{"formula": "ordered Mg0.5Zn0.5S (1 1 0)", "sg": "I-42d, no. 122", "case": "9.8 Å slab", "xc": "hybrid DFT (HSE06)", "theoretical band gap [eV]": 3.98}
{"formula": "Ga4Al3N7", "sg": "R3m", "case": "C substituting for N (site 7 of 7), 14.3% C", "xc": "DFT (r2SCAN)", "remark": "doubtful", "net spin moment of the cell [μB]": 0.240, "largest spin moment on one atom [μB]": 0.116}
{"formula": "Rh12Ce4Si", "sg": "Im-3m, no. 229", "xc": "N12", "density of states within about 0.4 eV of the Fermi level [states/eV per atom]": 1.233}
{"formula": "Hf4Se", "case": "film, in (100) orientation,, ~8 Å thick, outermost Hf replaced by Sn", "xc": "DFT (LDA)", "density of states within about 0.2 eV of the Fermi level [states/eV per atom]": 0.983}
{"formula": "ZrV6Sn4", "sg": "C2/m", "case": "neutral N interstitial, 33-atom cell", "xc": "DFT (PBEsol)", "remark": "doubtful: it relaxed to a cell whose proportions differ from the given one's by over 8%", "density of states within about 0.4 eV of the Fermi level [states/eV per atom]": 0.702}
{"formula": "RuCuAl", "sg": "F-43m", "case": "Mo substituting for Ru, 25% Mo", "xc": "PBEsol+DMFT", "largest lasting moment of a d shell in the paramagnet [μB]": 0.511, "largest instantaneous moment of a d shell [μB]": 1.886}
{"formula": "Pd2Ni2PtLa", "sg": "Cmmm, no. 65", "xc": "MACE-MPA-0 (machine-learned potential)", "bulk modulus [GPa]": 130}
{"formula": "Pt3HfS8", "sg": "C2/m, no. 12", "case": "bismuth dopant on a platinum site (site 2 of 2), 1/9 substitution", "xc": "r²SCAN+D3(BJ)", "net spin moment of the cell [μB]": 1, "largest spin moment on one atom [μB]": 0.131}
{"formula": "Sn4AgPt2", "sg": "R-3m, no. 166", "case": "aluminum dopant on a tin site (4-fold site), 1/16 substitution", "xc": "DFT (r2SCAN)", "density of states within about 0.4 eV of the Fermi level [states/eV per atom]": 0.339}
{"formula": "GaSF", "sg": "R3m, no. 160", "case": "nanosheet, 3-layer stack", "xc": "DFT (r2SCAN)", "remark": "doubtful", "work function [eV]": 2.93}
{"formula": "CoScCs2Br6 (10-10)", "sg": "P-3m1, no. 164", "case": "13.1 Å slab", "xc": "DFT (LDA)", "theoretical band gap [eV]": 0.63}
{"formula": "VMo3Se7Te", "sg": "P3m1, no. 156", "xc": "r²SCAN+D3(BJ)", "lattice constant a [Å]": 3.337, "lattice constant c [Å]": 26.11}
{"formula": "Pt2ZrSe4Te2", "sg": "P3m1, no. 156", "case": "neutral zirconium vacancy, 36-atom host supercell", "xc": "r²SCAN+D3(BJ)", "density of states within about 0.4 eV of the Fermi level [states/eV per atom]": 0.203}
{"formula": "Mg2NiGa3", "case": "(010) film, about 8 Å thick (on the ordered crystal's own axes), with In for the outermost Mg", "xc": "DFT (PBEsol)", "density of states within about 0.2 eV of the Fermi level [states/eV per atom]": 0.387}
{"formula": "Mo3NbS4Se4", "sg": "P-6m2, no. 187", "xc": "optB86b-vdW", "density of states within about 0.4 eV of the Fermi level [states/eV per atom]": 0.233}
{"formula": "ScYMg", "sg": "P4/nmm, no. 129", "xc": "DFT (PBEsol)", "density of states within about 0.2 eV of the Fermi level [states/eV per atom]": 1.148}
{"formula": "CuFeSb", "case": "(11-20) film, about 8 Å thick, with Ag for the outermost Cu", "xc": "PBEsol+DMFT", "largest lasting moment of a d shell in the paramagnet [μB]": 2.259, "largest instantaneous moment of a d shell [μB]": 2.572}
{"formula": "SnIn2Ti5 (1 0 0)", "sg": "I4/mmm, no. 139", "case": "10.3 Å slab", "xc": "HISS", "theoretical band gap [eV]": 0.00}
{"formula": "GaNi2V", "sg": "Fm-3m, no. 225", "case": "molybdenum dopant on a vanadium site, 1/8 substitution", "xc": "DFT (PBEsol)", "substitution energy [eV]": 0.85}
{"formula": "GaB2As2Sb", "sg": "Imm2, no. 44", "xc": "PET-MAD-S 1.6 (machine-learned potential)", "volume [Å³/atom]": 17.6}
{"formula": "Zn2Cu7 (10-10)", "sg": "P-62m, no. 189", "case": "6.0 Å slab", "xc": "DFT (r2SCAN)", "surface energy [J/m2]": 1.41}
{"formula": "OsNiBa2O6", "sg": "Fm-3m, no. 225", "xc": "DFT (r2SCAN)", "density of states within about 0.4 eV of the Fermi level [states/eV per atom]": 0.343, "spin polarisation near the Fermi level [%]": 99.36, "largest spin moment on one atom [μB]": 1.742, "lab value": "ordered moment 2.13 μB (for Ni, 5 K, neutron powder diffraction in 45 kOe)"}
{"formula": "Ni5Ti", "case": "film, in (010) orientation,, ~10 Å thick, outermost Ni replaced by Au", "xc": "DFT (PBEsol)", "work function [eV]": 5.37}
{"formula": "Fe4PdPtB4", "sg": "P4/m", "xc": "DFT (r2SCAN)", "density [g/cm³]": 9.561, "mean distance to the nearest neighbour [Å]": 2.058, "lattice constant a [Å]": 5.612, "lattice constant c [Å]": 3.132, "mean distance from Pd to its 4 nearest neighbours [Å]": 2.276, "mean distance from Pt to its 4 nearest neighbours [Å]": 2.256}